Computed values

Q: What does PBEsol give for KLaMoO4 (P4/nmm)?
A: The density is 5.531 g/cm³, the mean distance to the nearest neighbour is 2.127 Å, the lattice constant a is 3.973 Å, the lattice constant c is 12.85 Å and the mean distance from the Mo site to its 5 nearest neighbours is 1.966 Å.

Q: What does LDA give for SrCd2Sb2 (P-3m1) (remark: without LO-TO splitting)?
A: The highest zone-center phonon frequency is 155 cm⁻¹.

Q: What does PBEsol give for wurtzite cadmium sulphide (P63mc) (+1% axial strain in the [11-20] direction)?
A: The volume is 24.9 Å³ per atom.
Measurements on unstrained CdS (P63mc) find a volume of 25.12 Å³/atom (diffraction).

Q: What does PBEsol give for CoAl4 (I4/m) (under uniaxial strain of +1.6% in the [001] direction, other dimensions fixed)?
A: The computed band gap is 0.00 eV.

Task: estimate the PBEsol result for Cs2NaSbCl6 double perovskite.
Answer: density 3.367 g/cm³, mean distance to the nearest neighbour 2.873 Å, lattice constant a 10.71 Å and mean distance from the Sb site to its 6 nearest neighbours 2.633 Å
Experimentally, it has a = 10.778 Å (X-ray powder diffraction).

Q: What does LDA give for germanium difluoride (GeF2) (Pnma) ((010)-plane biaxial strain: +3%, cell clamped out of plane)?
A: The energy relative to the unstrained cell is 3.592 meV/atom and the mean in-plane stress, positive in tension is 1.243 GPa.

Task: estimate the PBEsol result for Cd2AsCl (P3m1) (+1% axial strain in the [0001] direction).
Answer: lowest optical phonon at the zone centre (negative if imaginary) 30.42 cm⁻¹

Task: estimate the r2SCAN result for AlScO3 (P3m1) (at 4.5 GPa).
Answer: mean electron effective mass 0.47 electron masses

Q: What does PBE+D3(BJ) give for In2Ga2SSe3 (P3m1)?
A: The elastic constant C13 is 10.88 GPa, the elastic constant C33 is 37.48 GPa and the elastic constant C44 is 8.85 GPa.

Q: What does PBE give for Hf3ZrO8 (P-42m) (biaxially strained by -0.5% in the (001) plane)?
A: The mean electron effective mass is 0.96 electron masses.

Task: estimate the PBE result for Pt2CuIn (P4/mmm) (under uniaxial strain of +2% in the [100] direction, other dimensions fixed) (remark: doubtful).
Answer: mean Fermi velocity 5.620 10⁵ m/s

Task: estimate the SevenNet-l3i5 (machine-learned potential) result for Pd3In2PCl (R3m).
Answer: volume 19.4 Å³ per atom